Calculated properties

r²SCAN+U gives monoclinic AgF₆NiZn [C2/c, #15] a bulk elastic modulus of 78 GPa.

As measured, C20H16N4O4 (P-1) has a volume of 9.26 Å³/atom (100 K, diffraction). r²SCAN+rVV10 gives triclinic C₂₀H₁₆N₄O₄ [P1̄, #2] a V/N of 8.9 A^3/atom.

DFT-HSE06 predicts that orthorhombic As₃Ca₆Sb [Cmc2₁, #36] has a computed band gap Eg of 1.30 eV.

DFT-HSE06 predicts that tetragonal Cu₂F₇Rb₂Tl [I4/mmm, #139] has a computed band gap Eg of 2.76 eV.

r²SCAN+rVV10 predicts that 119Sn Mössbauer spectroscopy of orthorhombic CaS₄Sn₂ [Ama2, #40] has an average isomer shift relative to CaSnO₃ or SnO₂ of 2.52 mm/s.

DFT-r2SCAN gives cubic H₆InK₂Na [Fm3̄m, #225] a number of electrons in occupied 1s states per H atom of 1.4 and a mean energy of the filled hydrogen 1s states measured from the valence band edge of -2.19 eV.

r²SCAN+U+rVV10 predicts that InSnVF6 [P1] has a bulk elastic modulus of 26 GPa.

DFT-r2SCAN predicts that Ti3RuSe6 [R-3] has an E_form of -1.13 eV atom⁻¹.

r²SCAN+rVV10 predicts that triclinic C₁₀H₁₃BrO₄S [P1̄, #2] has an electron effective mass of 25.00 m0.

DFT-r2SCAN gives tetragonal FeNiP₂Sc [I4̄m2, #119] a plasma frequency ωp of 4.08 eV, a vF,rms of 4.76 ×10⁵ m/s, a ρλ of 15.0 ×10⁻¹⁶ Ω m², a smallest principal plasma frequency of 3.70 eV, an ωp,max of 4.75 eV and a product of bulk resistivity and mean free path (ρ0λ) along the optimal axis of 11.6 ×10⁻¹⁶ Ω m².

DFT-r2SCAN predicts that trigonal As₂HfP₂Zr₃ [P3m1, #156] has an E_form of -1.46 eV atom⁻¹.

r²SCAN+rVV10 gives monoclinic AlBrPo [P2₁/c, #14] an energy above hull (E_hull) of 0.0 meV per atom, a cohesive energy (E_coh) of 3.27 eV atom⁻¹, a density ρ of 5.19 g cm⁻³ and a spin-orbit-corrected formation energy per atom of -0.646 eV atom⁻¹.

r²SCAN+rVV10 gives orthorhombic AuBaLaSTe₂ [Cmcm, #63] a computed Eg^dir of 1.32 eV and a computed band gap with SOC of 1.01 eV.

DFT-r2SCAN predicts that cubic AlMo₄Se₄Te₄ [F4̄3m, #216] has a magnetization M of 0.08 μB/atom.

DFT-HSE06 gives AgPbAsS3 [P21/c] a computed band gap Eg of 2.09 eV.

DFT-r2SCAN gives tetragonal Co₅Ga₄Ge [P4/mmm, #123] an interband ε2 at 0.5 eV of 37, an interband ε2 at 0.75 eV of 29, an interband ε2 at 1 eV of 22, an interband ε2 at 1.25 eV of 20, an interband ε2 at 1.5 eV of 18 and an interband ε2 at 2 eV of 16.

DFT-r2SCAN gives trigonal Gd₂Li₆N₆U [P3̄1m, #162] a bulk modulus divided by modulus of rigidity of 1.55, a speed of sound (longitudinal) of 5.80 km/s, a transverse speed of sound of 3.41 km/s, an average acoustic velocity of 3.78 km/s, a characteristic Debye temperature Θ of 498 K and a minimum phonon thermal conductivity of 1.4 W m⁻¹ K⁻¹.

r²SCAN+rVV10 predicts that BaHgGeS4 [Ama2] has an electron effective mass along the c axis of 0.49 m0, an effective mass of electrons along the crystallographic a axis of 0.57 m0 and an effective mass of electrons along the crystallographic b axis of 0.70 m0.

r²SCAN+rVV10 predicts that monoclinic Ag₄GeTe₃ [Cc, #9] has an average Ag Bader charge of 0.14 e, an average Ge Bader charge of 0.38 e and an average Te Bader charge of -0.31 e.

DFT-r2SCAN gives hexagonal FeS₆Ta₃ [P6₃22, #182] a magnetization M of 0.34 μB/atom.

r²SCAN+rVV10 gives orthorhombic BrCsHg [Fmmm, #69] a NN Hg–Hg separation of 3.16 Å and a distance between the nearest cesium and bromine atoms of 3.51 Å.

r²SCAN+rVV10 gives monoclinic Ag₂Se₃Si [Cc, #9] an electron effective mass of 0.23 m0.

DFT-r2SCAN predicts that orthorhombic Ga₄IrNiY₂ [Amm2, #38] has a C11 of 152 GPa, a C12 of 115 GPa, a C13 of 52.0 GPa, a C22 of 192 GPa, a C23 of 82.5 GPa and a C33 of 150 GPa.

DFT-r2SCAN gives tetragonal Ac₂CoFe₃Si₄ [P4̄m2, #115] a worst-axis ρ0λ of 37.6 ×10⁻¹⁶ Ω m².